According to r2SCAN+U+rVV10, ZnMoCl4 (C2/c) has a site magnetic moment (max.) of 2.80 μB, a magnetisation μ0M of 0.00 T and an energetic preference for ferromagnetism over the lowest-lying alternative ordering of -5 meV per magnetic atom.

According to r2SCAN+U, CoTl3O6 (Cmc2_1) has a site magnetic moment (max.) of 2.76 μB, a magnetisation μ0M of 0.00 T, an absolute value of the spin polarization at EF of 0.0 % and an energetic preference for ferromagnetism over the lowest-lying alternative ordering of -16 meV per magnetic atom.

According to r²SCAN, Co2Mn2ZrP2 (Pnnm) (remark: the magnetic order is undecided) has a site magnetic moment (max.) of 2.95 μB, a magnetisation μ0M of 1.04 T, an absolute value of the spin polarization at EF of 13 % and an energetic preference for ferromagnetism over the lowest-lying alternative ordering of 2 meV per magnetic atom.

At the r²SCAN level, elpasolite CeNaCs2F6 shows a site magnetic moment (max.) of 0.93 μB, a magnetisation μ0M of 0.06 T and an energetic preference for ferromagnetism over the lowest-lying alternative ordering of 0.0 meV per magnetic atom.

At the r²SCAN level, WEu2CaO6 (C2/m) shows a site magnetic moment (max.) of 6.63 μB, a magnetisation μ0M of 1.19 T and an energetic preference for ferromagnetism over the lowest-lying alternative ordering of 3 meV per magnetic atom.

At the GGA-PBE level, Sn2Pd3RhGd2 (P-4m2) shows a site magnetic moment (max.) of 6.95 μB, a magnetisation μ0M of 0.00 T, an absolute value of the spin polarization at EF of 0.0 % and an energetic preference for ferromagnetism over the lowest-lying alternative ordering of -3 meV per magnetic atom.

At the r²SCAN level, Sc4CSb2 (I4/mmm) shows a site magnetic moment (max.) of 0.18 μB, a magnetisation μ0M of 0.10 T, an absolute value of the spin polarization at EF of 30 % and an energetic preference for ferromagnetism over the lowest-lying alternative ordering of 3 meV per magnetic atom.

At the r2SCAN+U level, W2VCrO8 (Cmmm) shows a site magnetic moment (max.) of 2.47 μB and a magnetisation μ0M of 0.63 T.

At the r2SCAN+U level, fresnoite-type V3K2O8 (remark: the magnetic order is undecided) shows a site magnetic moment (max.) of 0.66 μB, a magnetisation μ0M of 0.06 T and an energetic preference for ferromagnetism over the lowest-lying alternative ordering of 0.0 meV per magnetic atom. Experiment gives V3K2O8 (P4bm) an ordered moment of 0.72 μB (single crystal, for V, 1.6 K, single-crystal neutron diffraction).

At the r2SCAN+U+rVV10 level, MnCs2I4 (I-42m) (remark: the magnetic order is undecided) shows a site magnetic moment (max.) of 4.54 μB, a magnetisation μ0M of 0.18 T and an energetic preference for ferromagnetism over the lowest-lying alternative ordering of 0.0 meV per magnetic atom.

According to r²SCAN, Ti2Tc (I4/mmm) has a site magnetic moment (max.) of 0.48 μB, a magnetisation μ0M of 0.30 T, an absolute value of the spin polarization at EF of 11 % and an energetic preference for ferromagnetism over the lowest-lying alternative ordering of 19 meV per magnetic atom.

At the r²SCAN level, AuFeBa3O4 (I4/mcm) shows a site magnetic moment (max.) of 3.62 μB, a magnetisation μ0M of 0.00 T and an energetic preference for ferromagnetism over the lowest-lying alternative ordering of -5 meV per magnetic atom.

According to r²SCAN, PdNi2F6 (P4_2/mnm) has a site magnetic moment (max.) of 1.69 μB, a magnetisation μ0M of 0.00 T and an energetic preference for ferromagnetism over the lowest-lying alternative ordering of -46 meV per magnetic atom.

At the r2SCAN+rVV10 level, cobalt(II) thiocyanate (Co(SCN)2) (P-1) shows a site magnetic moment (max.) of 0.93 μB, a magnetisation μ0M of 0.00 T and an energetic preference for ferromagnetism over the lowest-lying alternative ordering of -11 meV per magnetic atom. In the lab, Co(SCN)2 (C2/m) shows an ordered moment of 3.018 μB (for Co, 1.5 K, powder neutron diffraction).

At the r²SCAN level, Mn2YbSb2 (P-3m1) shows a site magnetic moment (max.) of 4.20 μB, a magnetisation μ0M of 0.00 T, an absolute value of the spin polarization at EF of 0.0 % and an energetic preference for ferromagnetism over the lowest-lying alternative ordering of -218 meV per magnetic atom. In the lab, it shows an ordered moment of 3.6 μB (trigonal CaAl2Si2-type, for Mn, neutron diffraction).

According to GGA-PBEsol, RhCrTe (F-43m) has a site magnetic moment (max.) of 3.00 μB, a magnetisation μ0M of 0.63 T, an absolute value of the spin polarization at EF of 91 % and an energetic preference for ferromagnetism over the lowest-lying alternative ordering of 88 meV per magnetic atom.

According to r2SCAN+U, BaFeO2 (Cmcm) has a site magnetic moment (max.) of 3.34 μB, a magnetisation μ0M of 0.00 T and an energetic preference for ferromagnetism over the lowest-lying alternative ordering of -65 meV per magnetic atom.

According to r²SCAN, Ba2EuNbO6 (C2/m) has a site magnetic moment (max.) of 5.92 μB, a magnetisation μ0M of 0.45 T and an energetic preference for ferromagnetism over the lowest-lying alternative ordering of 1 meV per magnetic atom.

According to r2SCAN+rVV10, Ni2NaGeO6 (P1) (remark: the magnetic order is undecided) has a site magnetic moment (max.) of 0.80 μB, a magnetisation μ0M of 0.00 T and an energetic preference for ferromagnetism over the lowest-lying alternative ordering of -1 meV per magnetic atom.

According to r²SCAN, FeLa3Sb6 (C2/m) has a site magnetic moment (max.) of 2.90 μB, a magnetisation μ0M of 0.00 T, an absolute value of the spin polarization at EF of 0.0 % and an energetic preference for ferromagnetism over the lowest-lying alternative ordering of -80 meV per magnetic atom.

At the r²SCAN level, double perovskite EuBa2SbO6 shows a site magnetic moment (max.) of 5.90 μB, a magnetisation μ0M of 0.45 T and an energetic preference for ferromagnetism over the lowest-lying alternative ordering of 4 meV per magnetic atom.

At the GGA-PBE level, Be17Mn2 (R-3m) shows a site magnetic moment (max.) of 2.45 μB, a magnetisation μ0M of 0.33 T, an absolute value of the spin polarization at EF of 28 % and an energetic preference for ferromagnetism over the lowest-lying alternative ordering of 64 meV per magnetic atom.

According to GGA-PBE, Mn2NiBaO6 (Cmcm) has a site magnetic moment (max.) of 2.41 μB, a magnetisation μ0M of 0.00 T and an energetic preference for ferromagnetism over the lowest-lying alternative ordering of -59 meV per magnetic atom.

At the r2SCAN+D4 level, MoLi3Br6 (R32) shows a site magnetic moment (max.) of 1.87 μB, a magnetisation μ0M of 0.00 T and an energetic preference for ferromagnetism over the lowest-lying alternative ordering of -504.8 meV per magnetic atom.